Task: estimate the HSE06 hybrid DFT result for Al3B2P3As2 (R3m) (-1.5% biaxial strain in the (0001) plane).
Answer: ε_⊥ (normal to the (0001) plane) 0.621 %

Q: What does r2SCAN+D3(BJ) give for NaCl-type CdSe?
A: The volume is 23 A^3/atom.
In the lab, CdSe (P63mc) shows a volume of 28.05 Å³/atom (diffraction).